Computed values

Q: What does r2SCAN+rVV10 give for Co$_3$PtRh in R3m, rhombohedral (+1.6% isotropic strain within the (0001) plane)?
A: The magnetic moment per atom is 1.34 μB per atom.

Task: estimate the HSE06@PBE result for Ba$_2$InSbSe$_5$ in Cmc2$_1$, orthorhombic.
Answer: calculated E$_g$ 1.35 eV
Experiment gives Ba2InSbSe5 (Cmc21) a band gap of 1.92 eV (powder).

Q: What does DFT (r2SCAN) give for hexagonal close-packed vanadium?
A: The atomic volume is 13.7 A^3/atom.
As measured, V (Im-3m) has a volume of 13.78 Å³/atom (diffraction).

Q: What does GFN1-xTB (tight binding) give for ordered WS$_{1.75}$Te$_{0.25}$ in Cm, monoclinic?
A: The direction-averaged hole mass m$_h$ (harmonic mean) is 0.666 mₑ.